Calculated properties

With PBE, we obtain for Ag4Bi [Ccce] (at 1 GPa) a density of states within about 0.2 eV of the Fermi level of 0.322 states/eV per atom.

With PBE+D3(BJ), we obtain for CdSnMgO3 [P4mm] (at 4 GPa) a lattice constant a of 3.923 Å, a lattice constant c of 10.38 Å, a density of 6.310 g/cm³, a mean distance to the nearest neighbour of 2.109 Å, a shortest distance from O to its first shell of neighbours of 1.964 Å and a longest distance from O to its first shell of neighbours of 2.289 Å.

Calculations on a two-dimensional crystal of NbO<sub>2</sub> (+1.6% uniaxial strain along a shortest lattice vector) with r²SCAN (remark: doubtful: the cells may differ in a second way, such as a distortion that only some of them made, so their differences needn't come from the stated change) yield a work function of 7.15 eV.

Calculations on ZrFePd [Imma] with PBE yield a density of 8.682 g/cm³, a mean distance to the nearest neighbour of 2.677 Å, a lattice constant a of 5.016 Å, a lattice constant b of 5.314 Å, a lattice constant c of 7.276 Å and a mean distance from the Zr site to its 16 nearest neighbours of 3.059 Å.

With MS2, we obtain for GaS [R3m, no. 160] (on the lattice of GaSe) a mean electron effective mass of 0.20 m_e.

With PBEsol, we obtain for ScLaSi<sub>2</sub>O<sub>7</sub> [C2, no. 5] a density of 4.170 g/cm³, a mean distance to the nearest neighbour of 1.744 Å, a lattice constant a of 6.931 Å, a lattice constant b of 8.782 Å, a lattice constant c of 4.681 Å and a β of the conventional cell of 100.2 °.

Calculations on V<sub>4</sub>Pb<sub>3</sub>BaO<sub>12</sub> [R-3, no. 148] with PBE+U yield a volume of 12.4 Å³/atom.

Calculations on MoCrO<sub>6</sub> [P4mm, no. 99] with PBEsol yield a volume of 13.4 Å³/atom.

Calculations on Bi<sub>2</sub>MnCa [P4/nmm, no. 129] with MACE-MPA-0 (machine-learned potential) yield a volume of 28.1 Å³/atom. Experiment gives Bi2MnCa (P4/nmm) a volume of 28.05 Å³/atom (diffraction).

With PBE, we obtain for Chevrel phase LiMo<sub>6</sub>S<sub>8</sub> a calculated band gap of 0.00 eV. In the lab, it shows a band gap of 0 eV (a metal, no gap).

With rev-vdW-DF2, we obtain for PtVGeSi [Pm] a volume of 15.4 Å³/atom.

With LDA, we obtain for a sheet of NbWReS6 an ionization energy of 5.98 eV.